Calculated properties

Within DFT-LDA, Bi$_{3}$InS$_{3}$Se$_{3}$ in R3m is found to have an electron effective mass m* of 0.17 m_0. YLuTa2O8 in P2 (+2.4% biaxial strain in the (010) plane) was studied in DFT (PBEsol) (remark: doubtful: two programs disagree under PBEsol), where its hole eff. mass (directional harmonic avg.) equals 1.608 m_0 and its E$_{strain}$ equals 13.62 meV per atom. Within PBEsol+SOC, a 2D sheet of WMoS$_{2}$Se$_{2}$ (uniaxial strain of +3.2% parallel to the shortest primitive vector) is found to have an electron affinity χ of 4.18 eV. Nb2CoAl in F-43m was studied in MACE-MPA-0 (machine-learned potential), where its compression modulus equals 158 GPa. Within DFT (PBE), Cu$_{2}$Co$_{3}$Ni$_{3}$ in P4mm is found to have a DOS near E$_{F}$ (about ±0.2 eV) of 1.119 states/eV per atom, a spin polarization ratio near the Fermi energy of -69.01 % and a largest atomic spin magnetic moment of 1.713 μ_B. tetragonal BaTiO$_{3}$ was studied in r2SCAN meta-GGA, where its unit-cell edge length a equals 3.981 Å, its length of lattice vector c equals 4.085 Å, its crystal density equals 5.981 g/cm3, its average nearest-neighbor distance equals 2.095 Å, its shortest Ti–X distance (X in the first shell) equals 1.844 Å and its longest Ti–X distance (X = first-shell neighbor) equals 1.996 Å. As measured, it has a = 3.992, c = 4.038 Å (tetragonal perovskite, 300 K, high-resolution XRD) and a density of 6.017 g/cm³. HfNi$_{4}$Sn in F-43m (under biaxial strain of -1% in the (001) plane) was studied in PET-OMAD-S (machine-learned potential), where its E$_{strain}$ equals 1.771 meV per atom and its average in-plane stress (tensile positive) equals -2.169 GPa. Within DFT (PBEsol), Fe4CoPt2Ni in Cm (-0.75% biaxial strain in the (001) plane) is found to have a unit-cell edge length a of 8.035 Å, a unit-cell parameter b of 3.666 Å, a length of lattice vector c of 7.355 Å, a crystal density of 12.55 g/cm3, an average nearest-neighbor distance of 2.483 Å and a shortest Co–X distance (X in the first shell) of 2.421 Å. A 2D sheet of HfSn$_{3}$S$_{8}$ was studied in HSE06@PBE, where its ionization energy equals 7.22 eV. Within DFT (PBEsol), B27 TiSi (uniaxially strained by +1% along [010], zero transverse strain) is found to have a minimum optical phonon frequency ω$_{min}$ at the Γ point (imaginary modes negative) of 170.7 cm⁻¹. SnGe$_{2}$ in P6/mmm was studied in DFT-LDA, where its DOS near E$_{F}$ (about ±0.2 eV) equals 0.442 states/eV per atom and its energy per atom referenced to the P3m1 structure equals 250.8 meV per atom. Within DFT (PBEsol), ScIn$_{2}$GaN$_{4}$ in Cm (under biaxial strain of -1% in the (001) plane) is found to have a unit-cell edge length a of 12.40 Å, a unit-cell parameter b of 3.394 Å, a length of lattice vector c of 5.967 Å, a crystal density of 5.960 g/cm3, an average nearest-neighbor distance of 2.030 Å and a shortest Sc–X distance (X in the first shell) of 2.046 Å.